Compound; Space group; System; Functional; Remark; Result; observed
(11-20)-oriented Al2Cu surface; P-3m1; d_slab = 7.1 Å; r2SCAN; -; computed VBM–CBM gap 0.00 eV; bulk Al2Cu (Al2Cu type, I4/mcm): band gap = 0 eV (a metal, no gap)
SnGe2O6; C2; -; PBE; -; electron band mass 0.42 m_e; -
SrAu5; P6/mmm; Cs incorporated on the Sr sublattice, Cs doping level: 25%; TPSS; -; N(E) within ~0.4 eV of E_F 0.350 states/eV per atom; -
PdNiGe2; Pmn21; -; PBE; doubtful: it includes the strain energy of another functional's geometry; E_form -0.27 eV per atom; -
alpha-TiNBr; Pmmn; sheet, 2 layers; HSE06; -; computed VBM–CBM gap 1.55 eV; -
Cu2ZnSnSSe3; P1; -; PBEsol; -; mean atomic volume 21.8 Å^3/atom; -
(0001)-oriented 4H-Ge surface; P63/mmc; 13.3 Å slab, dangling bonds saturated with H; PBE; -; ionization potential (IP) 4.40 eV; -
ZrSiO4; C2; -; PBEsol; -; mean atomic volume 23.4 Å^3/atom; ZrSiO4 (I41/amd): volume = 10.99 Å³/atom (diffraction)
(110)-oriented LaPtGe surface; I41md; d_slab = 4.5 Å; PBEsol; -; computed VBM–CBM gap 0.00 eV; bulk LaPtGe (I41md): band gap = 0 eV (a metal, no gap)
K5RbS6; Amm2; neutral S vacancy defect (site 1 of 2), 36-atom supercell, referenced to the pure elements; r2SCAN; doubtful: it includes the strain energy of another functional's geometry; defect formation energy 1.21 eV; -
(010)-oriented ordered Sn0.5Ge0.5Te surface; Cm; d_slab = 6.4 Å; PBEsol; -; ionization potential (IP) 4.54 eV; -
NiCu2; Fm-3m; Al substituting for Ni, 1 in 8; PBEsol; -; computed highest occupied to lowest unoccupied eigenvalue gap 0.000 eV; -
MnPSe3; -; 2D sheet; HSEsol; not the ground state; largest atomic spin magnetic moment 4.482 μB; -
Mn2ZnTe3; P-3m1; -; PBEsol; -; "N(E) within ~0.4 eV of E_F 0.575 states/eV per atom; spin polarisation in the vicinity of the Fermi level -12.37 %; largest atomic spin magnetic moment 3.781 μB"; -
ordered W0.75Mo0.25S2; P-6m2; Sb incorporated on the S sublattice (site 2 of 4), sublattice concentration 1/24; r2SCAN+D3(BJ); -; "length of lattice vector a 3.175 Å; lattice parameter c 25.12 Å; mean distance between the dopant and its 3 nearest neighbours 2.770 Å; change in cell volume per atom 1.819 %"; -
(110)-oriented Nb surface; -; d_slab = 4.7 Å; PBE; -; "average nearest-neighbour interatomic distance 2.699 Å; height difference between the highest and lowest nuclei in the film 2.135 Å; minimum interatomic distance 2.699 Å"; -
Ga7As3PSb3; P1; Si substituting for Ga (site 4 of 7), 1 in 14; PBE; doubtful; ΔE_sub 0.86 eV; -
(11-20)-oriented YAlO3 surface; R-3c; d_slab = 7.9 Å; optB88-vdW; doubtful: it includes the strain energy of another functional's geometry; surface formation energy 1.67 J/m^2; -
(010)-oriented IrPtO4 surface; Cmmm; d_slab = 6.5 Å; PBE; -; surface formation energy 1.23 J/m^2; -
ordered Sn0.125Si0.375Ge0.5; P3m1; neutral Ge vacancy defect (site 4 of 4), 32-atom supercell, referenced to the pure elements; PBEsol; doubtful: it includes the strain energy of another functional's geometry; defect formation energy 3.03 eV; -
ZnGeBr6; R3; 2D sheet, N = 2 layers; HSE06@PBE; -; E_vac − E_CBM 5.32 eV; -
BiSb3Te6; Pm; -; PBE+D3(BJ); -; mean atomic volume 32.0 Å^3/atom; -
BeO; P42/mnm; neutral Be vacancy, 32-atom cell; RPBE+D3; -; "net magnetic moment of the simulation cell (spin only) 2 μB; largest atomic spin magnetic moment 0.340 μB"; -
GeSSe; P3m1; sheet, 1 layer; PET-OMat-S+D3(BJ) (machine-learned potential); -; E_form -0.16 eV per atom; -
ordered WS1.5Se0.5; -; neutral Se on the S site (site 2 of 3) in a sheet, periodic cell with 36 atoms; HSE06@PBE; -; "computed largest energy gap near the Fermi level 2.431 eV; computed highest occupied to lowest unoccupied eigenvalue gap 2.431 eV"; -
KHgAs; P63/mmc; Sn incorporated on the As sublattice, Sn doping level: 25%; PBEsol; -; computed highest occupied to lowest unoccupied eigenvalue gap 0.000 eV; -
(100)-oriented Ga3SbS4 surface; I4/mmm; d_slab = 5.4 Å; PBEsol; -; E_vac − E_F 4.02 eV; -
(11-20)-oriented CaCdAsBr surface; P-6m2; d_slab = 9.6 Å; PBE+D3(BJ); -; E_vac − E_CBM 2.98 eV; -
HfS2; P63mc; 2D sheet, N = 4 layers; PBE+D3(BJ); -; cleaving energy 0.39 J/m^2; -
ordered Zr0.25Ti0.75N; Pm-3m; Hf incorporated on the Zr sublattice, sublattice concentration 1/4; r2SCAN; -; N(E) within ~0.4 eV of E_F 0.418 states/eV per atom; -
Mn3Zn2Al; P4/mmm; -; PBE; -; net magnetic moment μ 1.40 Bohr magnetons per atom; -
NaCoF4; Cmmm; (010) surface, 3.6 Å film; PBEsol+U; -; net magnetic moment μ 0.67 Bohr magnetons per atom; -